Calculated properties

r2SCAN+rVV10 gives BeAg2TiS4 [I-42m] (uniaxial strain ε = -3% along [100]) a calculated band gap of 1.12 eV.
r2SCAN predicts that BaCdAsH [P4/nmm] has an energy of formation of -0.77 eV/atom.
PBEsol predicts that CsNO2 [Imm2] (remark: doubtful) has a mean electron mass of 3.83 m_e.
r2SCAN predicts that RbNaAuBi [Ama2] (remark: doubtful) has a static permittivity of 16.9.
HSE06 predicts that ScPt2Ag [I4/mmm] has a density of states within about 0.2 eV of the Fermi level of 0.274 states/eV per atom and a mean Fermi velocity of 7.626 10⁵ m/s.
r2SCAN predicts that BiTaO4 [I4_1/a] (remark: without LO-TO splitting) has a top optical phonon of 808 cm-1.
PET-OMat-S+D3(BJ) (machine-learned potential) gives MgBe3Se4 [P6_3mc] an elastic Debye temperature of 353.7 K.
HSE06 predicts that ScGaF6 [R-3] has a calculated band gap of 9.23 eV.
evGW0@PBEsol predicts that LaSeCl [Pnma] has a calculated band gap of 2.81 eV.
PBEsol gives MgTiPt2 [P4/mmm] a Drude plasma energy (along c) of 5.938 eV, a resistivity times mean free path, ρλ (mean over directions) of 11.21 10⁻¹⁶ Ω m², a resistivity times mean free path, ρλ (in the basal plane) of 11.77 10⁻¹⁶ Ω m², a resistivity times mean free path, ρλ (along c) of 10.23 10⁻¹⁶ Ω m², a Poisson's ratio (Hill average) of 0.281 and a longitudinal speed of sound in a polycrystal of 4.590 km/s.
Experimentally, YVO4 (I41/amd) has a volume of 13.28 Å³/atom (diffraction). PET-OMat-S (machine-learned potential) gives YVO4 [I4_1/amd] a volume of 13.8 Å³/atom.
Experimentally, unstrained Bi3S3O2 (I4/mmm) has a volume of 20.31 Å³/atom (diffraction). PET-OMAD-S+D3(BJ) (machine-learned potential) gives Bi3S3O2 [I4/mmm] (-1.5% uniaxial strain along [100]) a volume of 19.5 Å³/atom.
HSE12s gives Lu3Pd6AgAu2 [C2/m] a density of states within about 0.4 eV of the Fermi level of 0.222 states/eV per atom and an energy of mixing from LuPd2Ag and LuPd2Au in the P4/mmm structure of -0.582 meV/atom.
HSE12 gives YPd2Al [P6_3/mmc] (P = 9 GPa) a volume of 17.5 Å³/atom.
HISS predicts that SrYZn2Ga2 [P-3m1] has a density of states within about 0.2 eV of the Fermi level of 0.313 states/eV per atom.
HSE06+D3(BJ) gives MgNbI4 [R-3m] (in the MgVI4 lattice) (remark: doubtful: a missing or small moment may come from starting with too little spin, or none) a calculated band gap of 0.00 eV.
r2SCAN predicts that Mg7CdO8 [Cmmm] has an energy of formation of -2.76 eV/atom.
r2SCAN+rVV10+SOC gives Ca2AuZn6 [P-3m1] (remark: doubtful) a density of states within about 0.2 eV of the Fermi level of 0.420 states/eV per atom.
r2SCAN predicts that Ga2AlAs3 [Cmc2_1] has a mean electron mass of 0.17 m_e.
PBEsol gives TiTaCo2Si2 [Amm2] a bulk modulus of 200 GPa.
HSE06 predicts that SrPbAlNbO6 [F-43m] has a calculated band gap of 4.30 eV.
r2SCAN predicts that VMo3 [Fm-3m] (remark: doubtful: two programs disagree under PBEsol) has a phonon-limited resistivity at 300 K of 4.9 μΩ cm.
HSE06 predicts that Rh2GaSi2 [C2/m] has a volume of 14.5 Å³/atom.
HSE06 predicts that IrRhZnAl [F-43m] has an energy of formation of -0.90 eV/atom.